{"formula": "Co-Pd-Pt-Ni compound CoPdPt2Ni4", "sg": "Pmmm", "xc": "DFT (LDA)", "formation energy [eV atom⁻¹]": 0.0}
{"formula": "rocksalt gallium phosphide", "xc": "RPBE+D3", "formation energy [eV atom⁻¹]": -0.1, "experiment": "GaP (F-43m): formation enthalpy -103.8 kJ/mol (from red phosphorus)"}
{"formula": "barium tin lead oxide (Ba6SnPbO2)", "sg": "Fm-3m", "xc": "DFT (LDA)", "remark": "doubtful: it includes the strain energy of another functional's geometry", "formation energy [eV atom⁻¹]": -1.5}
{"formula": "LuNbO4", "sg": "P-4m2", "xc": "DFT (PBEsol)", "formation energy [eV atom⁻¹]": -3.0}
{"formula": "ordered Mo2Se0.5S0.5", "sg": "P-3m1", "xc": "rev-vdW-DF2", "formation energy [eV atom⁻¹]": 0.1}
{"formula": "Sn2CdZnO4", "sg": "P4/mmm", "xc": "PBE+D3(BJ)", "formation energy [eV atom⁻¹]": -1.0}
{"formula": "Fe4Co5Pd", "sg": "Cmmm", "xc": "SevenNet-0 (machine-learned potential)", "remark": "doubtful: it relaxed to a cell whose proportions differ from the given one's by over 8%", "formation energy [eV atom⁻¹]": 0.0}
{"formula": "HfTaCN", "sg": "P4/mmm", "xc": "DFT (PBEsol)", "formation energy [eV atom⁻¹]": -1.3}
{"formula": "Al3B3N4Sb2", "sg": "Amm2", "xc": "PBE+D3(BJ)", "formation energy [eV atom⁻¹]": -0.1}
{"formula": "SnSeO4", "sg": "Pnma", "xc": "r²SCAN+rVV10", "formation energy [eV atom⁻¹]": -1.0}
{"formula": "Si2CGe", "sg": "P3m1", "xc": "LDA+SOC", "remark": "doubtful: it includes the strain energy of another functional's geometry", "formation energy [eV atom⁻¹]": 0.4}
{"formula": "norsethite BaMgC2O6", "sg": "R-3c", "xc": "DFT (PBE)", "formation energy [eV atom⁻¹]": -2.2, "experiment": "formation enthalpy -2351 kJ/mol (298.15 K, temperature dependence of the solubility product)"}
{"formula": "ordered Hf0.5Ti0.5O2", "sg": "Pc", "xc": "MACE-MPA-0 (machine-learned potential)", "formation energy [eV atom⁻¹]": -3.4, "experiment": "HfTiO4 (orthorhombic alpha-PbO2 type, disordered, Pbcn): formation enthalpy -2034 kJ/mol (powder, 298 K, oxide-melt solution calorimetry with tabulated oxide enthalpies)"}
{"formula": "Ta3VO10", "sg": "Pm", "xc": "SCAN", "remark": "doubtful: it includes the strain energy of another functional's geometry", "formation energy [eV atom⁻¹]": -2.9}
{"formula": "Ta2VC3", "sg": "P-3m1", "xc": "DFT (LDA)", "remark": "doubtful: it includes the strain energy of another functional's geometry", "formation energy [eV atom⁻¹]": -0.6}
{"formula": "Ti-W-Rh compound TiWRh2", "sg": "P4/mmm", "xc": "MS2", "formation energy [eV atom⁻¹]": -0.4}